Calculated properties

InGa2N3 [Cc, No. 9] was studied in DFT-r2SCAN (remark: without LO-TO splitting), where its highest phonon wavenumber at q = 0 (without LO–TO splitting) equals 664 cm^-1.
MoTe2O7 [P2_1/c, No. 14] was studied in DFT-r2SCAN (remark: without LO-TO splitting), where its highest phonon wavenumber at q = 0 (without LO–TO splitting) equals 943 cm^-1.
ZrGeSeS3 [Cmc21] was studied in r2SCAN+rVV10 (remark: without LO-TO splitting), where its highest phonon wavenumber at q = 0 (without LO–TO splitting) equals 524 cm^-1.
Within r2SCAN+rVV10, WSe2 [P-6m2] (remark: without LO-TO splitting) is found to have a highest phonon wavenumber at q = 0 (without LO–TO splitting) of 310 cm^-1. In the lab, WSe2 (P63/mmc) shows a highest zone-centre phonon of 310 cm⁻¹ (resonant Raman scattering).
LiErO2 [I4_1/amd, No. 141] was studied in DFT-r2SCAN (remark: has imaginary modes; without LO-TO splitting), where its highest phonon wavenumber at q = 0 (without LO–TO splitting) equals 522 cm^-1.
Within r2SCAN+U, K2Cr3Cl2F6 [P2_1/c, No. 14] (remark: without LO-TO splitting) is found to have a highest phonon wavenumber at q = 0 (without LO–TO splitting) of 541 cm^-1.
MgCd4Se5 [R3m] was studied in r2SCAN+rVV10 (remark: without LO-TO splitting), where its highest phonon wavenumber at q = 0 (without LO–TO splitting) equals 304 cm^-1.
3R-AgNiO2 was studied in r2SCAN+U (remark: has imaginary modes; without LO-TO splitting), where its highest phonon wavenumber at q = 0 (without LO–TO splitting) equals 584 cm^-1.